- tetragonal YAuAs$_2$ (P4/nmm), no spin: r2SCAN meta-GGA volume 20.4 Å³ per atom
- orthorhombic RbAuSb (Cmcm): r2SCAN meta-GGA volume 35.9 Å³ per atom
- rhombohedral Tl$_2$NiMn$_2$O$_6$ (R$\bar{3}$): r²SCAN+rVV10 volume 14.6 Å³ per atom
- HBO2 (Cc): r2SCAN meta-GGA volume 6.9 Å³ per atom; vs measured: HBO2 (P21/c): volume 8.79 Å³/atom (183 K, diffraction)
- orthorhombic MnO (Cmcm): r²SCAN+U volume 12.7 Å³ per atom; vs measured: MnO (Fm-3m): volume 10.98 Å³/atom (diffraction)
- orthorhombic LiCu$_2$PS$_4$ (Pmn2$_1$): GGA-PBE volume 18.3 Å³ per atom
- orthorhombic BaMn$_2$Te$_3$ (Cmcm): r2SCAN meta-GGA volume 30.9 Å³ per atom
- tetragonal CsAg$_2$Sb (I4$_1$/amd): r2SCAN meta-GGA volume 39.1 Å³ per atom
- orthorhombic SnBrCl (Amm2): optB86b-vdW volume 28.6 Å³ per atom
- rhombohedral AcBiOTe$_2$ (R$\bar{3}$m): r²SCAN+rVV10 volume 30.0 Å³ per atom
- chalcopyrite ZnSnP2 (I-42d): r²SCANh volume 22.5 Å³ per atom
- trigonal CaMg$_4$CdP$_4$ (P$\bar{3}$m1): r²SCAN+rVV10 volume 20.7 Å³ per atom